Y2InGaS6 (space group P-6m2), at 6 GPa; DFT-r2SCAN; V/N: 22 A^3/atom
Sn2SeTe (space group R-3m); SCAN; V/N: 29 A^3/atom
RuNi2Cu (space group Cmmm, no. 65); DFT (LDA); V/N: 11 A^3/atom
B1 TiC, (111)-plane biaxial strain: +1%; PET-OMat-S (machine-learned potential); V/N: 10 A^3/atom [lab value: unstrained TiC (Fm-3m): volume = 10.13 Å³/atom (diffraction)]
PbTi2SnO6 (space group P4/mmm, no. 123); DFT-PBEsol; V/N: 12 A^3/atom
WSe3 (space group Pm-3m, no. 221); DFT-r2SCAN; V/N: 30 A^3/atom
HfTi3Si4 (space group P2_1/m, no. 11); DFT-r2SCAN; V/N: 15 A^3/atom
rhombohedral perovskite CsGeI3; DFT-PBEsol; V/N: 40 A^3/atom [lab value: volume = 42.79 Å³/atom (293 K, diffraction)]
TaVN2 (space group P-6m2, no. 187), at a pressure of 6 GPa; DFT (LDA); V/N: 9 A^3/atom
In2PSb (space group R3m, no. 160), (0001)-plane biaxial strain: +1%; DFT-PBE; V/N: 32 A^3/atom
ZrNb5CN5 (space group P4mm, no. 99), uniaxial strain ∥ [001]: -0.8%; MACE-MPA-0 (machine-learned potential); V/N: 11 A^3/atom
Sn2Te3S (space group R-3m, no. 166); DFT (LDA); V/N: 29 A^3/atom
K2InFeF6 (space group Fm-3m); PBE+U; V/N: 18 A^3/atom
ScTaB2 (space group Pmn21); DFT-PBEsol; V/N: 12 A^3/atom
VMoS5 (space group I4mm, no. 107); PET-OMAD-S (machine-learned potential); V/N: 29 A^3/atom
In (space group Im-3m, no. 229); RPBE; V/N: 30 A^3/atom [lab value: In (I4/mmm): volume = 26.02 Å³/atom (diffraction)]
Li2SrHfGe2 (space group P-62m, no. 189); PET-MAD-S 1.6+D3(BJ) (machine-learned potential); V/N: 20 A^3/atom
AgAuCu3Al5 (space group Cm, no. 8), (100)-plane biaxial strain: -1%; DFT-PBE; V/N: 15 A^3/atom
CrRe7Ge14 (space group Cm); DFT-PBE; V/N: 16 A^3/atom
PbHfO3 (space group Cm, no. 8); SevenNet-l3i5 (machine-learned potential); V/N: 15 A^3/atom [lab value: PbHfO3 (Pbam): volume = 14.10 Å³/atom (100 K, diffraction)]
WMoN2 (space group P3m1, no. 156), at a pressure of 4 GPa; PET-MAD-S 1.6 (machine-learned potential); V/N: 10 A^3/atom
In4Se3S (space group P3m1, no. 156), P3m1-type order, 0% pairs of dissimilar atoms; PBE+D3(BJ); V/N: 28 A^3/atom
PtSi (space group P63mc); DFT-PBE; V/N: 20 A^3/atom [lab value: PtSi (Pnma): volume = 14.95 Å³/atom (diffraction)]
In2Ga3P5 (space group R3m, no. 160), (0001)-plane biaxial strain: -0.75%; GFN1-xTB (tight binding); V/N: 23 A^3/atom